Computed values

Compound, Symmetry, Case, Functional, Remark, Result, lab value
Zr3O, "R-3c, #167", -, DFT (LDA), doubtful: it includes the strain energy of another functional's geometry, E_f -1.64 eV atom⁻¹, -
FePdB2, "Amm2, #38", -, DFT-PBEsol, -, magnetic moment 0.36 Bohr magnetons per atom, -
In4PAsSb2, "R3m, #160", -, PET-OMat-S (machine-learned potential), -, E_f -0.13 eV atom⁻¹, -
delafossite CuInO2, R-3m, "-3% uniaxial strain along [0001], other dimensions held", DFT-HSE06, -, computed band gap 1.79 eV, -
BaSrMn2O6, P-6m2, spins ferromagnetic, DFT-PBEsol, -, computed band gap 0.00 eV, -
BaCd2As2, "P-3m1, #164", on the lattice of BaCd2Sb2, WC, -, computed band gap 0.00 eV, "unstrained BaCd2As2 (P-3m1): band gap = 0.73 eV (powder, photoluminescence)"
elemental silicon-III, -, -1.5% biaxial strain in the (001) plane, EDIP (force field), -, lowest Γ-point phonon frequency excluding acoustic modes (imaginary reported as negative) 66.38 cm-1, -
Ga2Al3P2As3, "Imm2, #44", -, revPBE+D3(BJ), -, E_f -0.40 eV atom⁻¹, -
Pb3Mo2O7, "I4/mmm, #139", -, DFT-PBEsol, -, volume 13.6 Å^3/atom, -
TiRuSi, Pnma, +3% shear strain between [001] and [010], DFT-PBE, -, electronic density of states near the Fermi level (within about 0.4 eV) 0.612 states/eV per atom; E_strained − E_unstrained 4.225 meV atom⁻¹; shearing stress (τ) 3.040 GPa, -
InGa2AlP4, "Cm, #8", -, PET-MAD-S 1.6+D3(BJ) (machine-learned potential), -, volume 21.3 Å^3/atom, -
ZrGeSiS6, "P2, #3", -, DFT-PBE, -, volume 33.2 Å^3/atom, -
Li2PNbS6, "R3, #146", -1% uniaxial strain along [1-100], optB88-vdW, -, CBM effective mass 1.33 m_0, -
TaNb3C2N2, "Pmm2, #25", +1.5% biaxial strain in the (001) plane, LAK, -, electronic density of states near the Fermi level (within about 0.2 eV) 0.550 states/eV per atom, -
HfNbSe4, "P2/m, #10", at 4 GPa, r2SCAN+D3(BJ), -, distance from Se to its farthest first-shell neighbor 2.625 angstrom; ΔV/V0 -7.949 %, -
Heusler MnNi2Ge, "Fm-3m, #225", at 10 GPa, SevenNet-0 (machine-learned potential), -, volume 11.4 Å^3/atom, -
CaBa3O8, R-3, -, SevenNet-l3i5 (machine-learned potential), -, lowest Γ-point phonon frequency excluding acoustic modes (imaginary reported as negative) 57.48 cm-1, -
BaCdC2O6, "R-3m, #166", -, PBEsol+D3(BJ), without LO-TO splitting, highest-frequency Γ mode without LO–TO splitting 1429 cm-1, -
Co3Cu2, "P-3m1, #164", +2.4% uniaxial strain along [0001], MEAM (force field), -, E_strained − E_unstrained 4.587 meV atom⁻¹; uniaxial stress (tension positive) 5.354 GPa, -
FeCdGa4Bi4, C222, at 4.5 GPa, DFT-PBEsol, -, volume 22.1 Å^3/atom, -
Ge2C3, "R-3m, #166", at 3 GPa, GFN1-xTB (tight binding), -, volume 11.0 Å^3/atom, -
MgSnV2O8, "Amm2, #38", -, SevenNet-l3i5 (machine-learned potential), -, volume 12.6 Å^3/atom, -
La2NiTiO6, "P4/mmm, #123", -, DFT-PBEsol, -, crystal density 6.927 g/cm^3; average nearest-neighbor distance ⟨dNN⟩ 2.063 angstrom; unit-cell edge length a 3.878 angstrom; c lattice constant 7.658 angstrom; average Ti-site bond length (6 nearest neighbors) 1.928 angstrom, -
Li8VO6, "R-3, #148", -1% biaxial strain in the (0001) plane, DFT-PBE, -, volume 8.2 Å^3/atom, -